Computed values

compound; space group; system; measured; functional; remark; result
Cu2TeBr6; No. 148; -; -; rev-vdW-DF2; -; volume per atom 28.2 Å^3/atom
Pd4NiCuGa2; P4/mmm; -; -; MS1; -; theoretical bandgap 0.00 eV
CoNiSi; No. 62; pressurized to 5 GPa; CoNiSi (Pnma): a = 4.964 Å (powder, Guinier X-ray diffraction, on the paper's own axes); r²SCAN; -; "cell length a 4.880 Å; b-axis length 3.633 Å; c-axis lattice parameter 6.946 Å; density 7.859 g/cc; nearest-neighbor distance averaged over all atoms 2.272 Å; shortest Co nearest-neighbour distance 2.282 Å"
WMoS3Se; -; sheet; -; r²SCAN; doubtful; EA 4.38 eV